DFT results

Task: estimate the HSE06 result for ScV$_{3}$N$_{4}$ (Cmmm, no. 65).
Answer: mean density of states in a window of roughly ±0.2 eV centred on E$_{F}$ 0.406 states/eV per atom

Task: estimate the PET-OMat-S (machine-learned potential) result for LaY2In3 (P4/mmm).
Answer: Voigt–Reuss–Hill shear modulus 17.48 GPa, Young's modulus (Voigt–Reuss–Hill average) 47.36 GPa, C$_{11}$ 57.49 GPa, C$_{12}$ 52.92 GPa, C$_{13}$ 50.95 GPa and C$_{33}$ 64.52 GPa

Q: What does HSE06 give for LiAlSnS$_{4}$ (I$\bar{4}$, no. 82)?
A: The computed smallest valence-to-conduction band gap at the same k-point is 3.720 eV.

Q: What does HISS give for Na2CdSnS4 (I-4) (+1.12% shear strain between [110] and [001])?
A: The computed smallest valence-to-conduction band gap at the same k-point is 3.504 eV.

Task: estimate the PBEsol+SOC result for HfMnAu$_{4}$ (C2/m, no. 12).
Answer: magnetic moment 0.71 μB per atom

Q: What does HSE06 give for cubic GaN (+2.25% [111] uniaxial strain, lateral dimensions fixed)?
A: The computed bandgap energy is 2.78 eV.
As measured, unstrained GaN (zincblende, F-43m) has a band gap of 3.3 eV (0 K, direct).

Q: What does HSE06 give for ZrZn$_{2}$ (P$\bar{6}$2m, no. 189)?
A: The computed bandgap energy is 0.00 eV.
In the lab, ZrZn2 (cubic Laves, MgCu2 type, Fd-3m) shows a band gap of 0 eV (a metal, no gap).

Q: What does LAK give for LiTaTe$_{2}$ (P6$_{3}$/mmc, no. 194)?
A: The computed bandgap energy is 0.75 eV.

Q: What does HSE06 give for YInCO (R$\bar{3}$m, no. 166)?
A: The ΔH$_{f}$ is -1.23 eV per atom.

Task: estimate the r2SCAN result for MoW2RuCN (Imm2).
Answer: mass per unit volume 13.62 g/cm^3, mean nearest-neighbour (NN) spacing 2.086 Å, mean separation ⟨d⟩ between molybdenum and its 3 closest neighbors 2.122 Å and mean separation ⟨d⟩ between tungsten and its 3 closest neighbors 2.090 Å

Q: What does optB88-vdW give for HfMnGe (P-62m)?
A: The magnetic moment is 0.82 μB per atom.

Task: estimate the r2SCAN result for wurtzite ZnS (P6$_{3}$mc, no. 186).
Answer: V/N 19.6 Å^3/atom
Experimentally, it has a volume of 19.81 Å³/atom (diffraction).

Q: What does HSE12 give for Sn$_{2}$Si$_{2}$CGe$_{3}$ (Amm2, no. 38) (at p = 6 GPa)?
A: The computed bandgap energy is 0.00 eV.

Q: What does r2SCAN give for Co2B (I4/mcm) (-0.8% biaxial strain in the (001) plane)?
A: The lattice strain Δd/d$_{0}$ of the (001) planes is 0.770 %.

Task: estimate the optPBE-vdW result for Nb3B4 (Immm) (+3% shear strain between [010] and [001]).
Answer: mean density of states in a window of roughly ±0.2 eV centred on E$_{F}$ 0.315 states/eV per atom, strain energy E$_{s}$ 6.572 meV atom⁻¹ and τ 6.601 GPa

Task: estimate the rVV10 result for ordered Mo$_{0.5}$W$_{0.5}$Te$_{2}$ (P$\bar{6}$m2, no. 187) (1/1 superlattice).
Answer: Voigt–Reuss–Hill shear modulus 27.70 GPa, Young's modulus (Voigt–Reuss–Hill average) 67.67 GPa, highest Γ-point phonon frequency of the simulation cell 271.4 1/cm and ν$_{H}$ 0.222

Task: estimate the optPBE-vdW result for SrIrCoSi$_{2}$ (I$\bar{4}$m2, no. 119).
Answer: ΔH$_{f}$ -0.68 eV per atom

Q: What does r2SCAN give for GaAl$_{3}$N$_{3}$P (Amm2, no. 38) ([010] axis strained uniaxially by -1.5%)?
A: The largest P–ligand distance in the first coordination shell is 2.211 Å and the average transverse strain is 0.412 %.

Task: estimate the LDA result for BaO$_{2}$ (Cmcm, no. 63) ([010] axis strained uniaxially by -1.2%).
Answer: computed smallest valence-to-conduction band gap at the same k-point 2.638 eV

Task: estimate the r2SCAN result for Pd$_{3}$Se$_{2}$ (R32, no. 155).
Answer: length of lattice vector a 6.457 Å, c-axis lattice parameter 7.852 Å, mass per unit volume 8.384 g/cm^3 and mean nearest-neighbour (NN) spacing 2.544 Å

Task: estimate the rVV10 result for HfMn$_{2}$S$_{6}$ (P$\bar{3}$m1, no. 164).
Answer: Voigt–Reuss–Hill shear modulus 26.07 GPa, Young's modulus (Voigt–Reuss–Hill average) 64.09 GPa, C$_{11}$ 136.6 GPa, C$_{12}$ 28.84 GPa, C$_{13}$ 13.90 GPa and C$_{33}$ 38.02 GPa

Task: estimate the r²SCAN-L result for In$_{4}$BiSb$_{3}$ (I4mm, no. 107) (at p = 1 GPa).
Answer: V/N 29.3 Å^3/atom

Task: estimate the BEEF-vdW result for Ti$_{3}$Se$_{2}$ (I4/mmm, no. 139) (remark: without LO-TO splitting).
Answer: highest-frequency Γ mode without LO–TO splitting 314 1/cm

Task: estimate the r2SCAN result for RbMg$_{4}$PAs$_{2}$ (P4/mmm, no. 123).
Answer: lowest optical phonon frequency at Γ (imaginary shown as negative) 42.69 1/cm, average lattice thermal conductivity at room temperature 2.264 W/m·K, lattice thermal conductivity perpendicular to the c axis at room temperature 3.048 W/m·K, κ$_{L}$ along the c axis at room temperature 0.695 W/m·K and direction-averaged lattice contribution to the thermal conductivity at room temperature with every element isotopically pure 2.313 W/m·K

Q: What does r2SCAN give for TiVW$_{2}$ (Cmmm, no. 65)?
A: The V/N is 15.3 Å^3/atom.

Task: estimate the PET-MAD-S 1.6 (machine-learned potential) result for BVO$_{4}$ (I4$_{1}$/amd, no. 141).
Answer: V/N 8.0 Å^3/atom

Task: estimate the DD-r²SCANH result for Sr2CN2BrI (Cm).
Answer: computed smallest valence-to-conduction band gap at the same k-point 6.730 eV

Task: estimate the optB88-vdW result for Co$_{4}$Ti$_{3}$Ni (Im$\bar{3}$m, no. 229).
Answer: computed bandgap energy 0.00 eV

Q: What does SevenNet-0 (machine-learned potential) give for CaCuTeF (P4/nmm, no. 129)?
A: The lowest optical phonon frequency at Γ (imaginary shown as negative) is 20.41 1/cm.

Task: estimate the DSH result for MgTiO$_{3}$ (R32, no. 155).
Answer: computed smallest valence-to-conduction band gap at the same k-point 4.523 eV
As measured, MgTiO3 (geikielite, R-3) has a band gap of 3.7 eV.

Task: estimate the PBEsol result for Au$_{3}$Hg$_{2}$In$_{3}$Te$_{8}$ (P$\bar{4}$, no. 81).
Answer: V/N 33.1 Å^3/atom

Task: estimate the r²SCAN+SOC result for TiIr$_{2}$Au (P4/mmm, no. 123).
Answer: ΔH$_{f}$ -0.51 eV per atom